First-principles data

crystal & space group & system & functional & remark & result & observed \\
\hline
body-centered cubic Co & - & - & DFT-PBE & - & density of states N(E) averaged over approximately EF ± 0.2 eV 1.413 states/eV per atom; Fermi-surface average of vF 3.360 10⁵ m/s; electron spin polarization in an energy window around EF -79.43 %; maximum atom-resolved spin moment 1.767 Bohr magnetons & Co (Im-3m): ordered moment 1.7 μB (film, for Co) \\
WVS2Se2 & P3m1, no. 156 & - & DFT (LDA) & - & density of states N(E) averaged over approximately EF ± 0.2 eV 0.407 states/eV per atom; electron spin polarization in an energy window around EF -22.75 %; maximum atom-resolved spin moment 0.537 Bohr magnetons & - \\
HfSi & P63/mmc, no. 194 & at p = 6 GPa & LAK & doubtful: the k-mesh, or the interpolation on it, may be too coarse & density of states N(E) averaged over approximately EF ± 0.2 eV 0.264 states/eV per atom; Fermi-surface average of vF 5.727 10⁵ m/s & - \\
Pt2Ag2AlAs & P4mm, no. 99 & (100) biaxial strain, ε = -1% & DFT-PBEsol & - & density of states N(E) averaged over approximately EF ± 0.2 eV 0.546 states/eV per atom; strain energy Es 1.091 meV/atom; direction-averaged in-plane stress σip (positive for tension) -1.082 GPa & - \\
InSb & - & two-dimensional structure & DFT-PBE & doubtful & density of states N(E) averaged over approximately EF ± 0.2 eV 0.296 states/eV per atom & - \\
NiSi2 & Fm-3m & - & DFT (LDA) & - & density of states N(E) averaged over approximately EF ± 0.2 eV 0.291 states/eV per atom; Fermi-surface average of vF 6.616 10⁵ m/s; Hill-averaged shear modulus GH 54.93 GPa; E_Hill 148.5 GPa; elastic stiffness constant C11 210.0 GPa; elastic stiffness constant C12 146.2 GPa & - \\
MgSnSTe & P4/mmm, no. 123 & at p = 1.5 GPa & DFT-PBE & - & density of states N(E) averaged over approximately EF ± 0.2 eV 0.101 states/eV per atom & - \\
HfWO4 & Cmmm, no. 65 & (001) biaxial strain, ε = -1.5% & DFT-PBE & - & density of states N(E) averaged over approximately EF ± 0.2 eV 0.769 states/eV per atom; strain energy Es 4.891 meV/atom; direction-averaged in-plane stress σip (positive for tension) -4.276 GPa & - \\
Ag2AuIn3Sn2 & Pm & - & TPSS & - & density of states N(E) averaged over approximately EF ± 0.2 eV 0.347 states/eV per atom & - \\
CeAuSn & P63mc, no. 186 & uniaxial [0001] strain of -1% & RPBE & - & density of states N(E) averaged over approximately EF ± 0.2 eV 2.329 states/eV per atom; electron spin polarization in an energy window around EF 94.98 %; maximum atom-resolved spin moment 0.770 Bohr magnetons & - \\
NbReB & Fmmm, no. 69 & - & DFT-PBE & - & density of states N(E) averaged over approximately EF ± 0.2 eV 0.673 states/eV per atom & - \\
cubic ZrN & - & - & DFT (LDA) & - & density of states N(E) averaged over approximately EF ± 0.2 eV 0.329 states/eV per atom; Fermi-surface average of vF 10.30 10⁵ m/s & - \\